DFT results

Calculations on orthorhombic Si3GeSn2 in Imm2 with SevenNet-0 (machine-learned potential) yield a mean atomic volume of 25.4 Å³/atom.
With DFT (r2SCAN), we obtain for orthorhombic Ti2IrNiSi2 in Pmn2_1 ((100) biaxial strain, ε = +3%) a mean atomic volume of 14.2 Å³/atom.
With MACE-MPA-0 (machine-learned potential), we obtain for rhombohedral AsNiO3 in R-3c (remark: not the ground state; doubtful: it relaxed to a cell whose proportions differ from the given one's by over 8%) a mean atomic volume of 11.4 Å³/atom.
With DFT (PBEsol), we obtain for B2 CoGa a mean atomic volume of 11.5 Å³/atom. When it is measured, the volume is 11.98 Å³/atom (diffraction).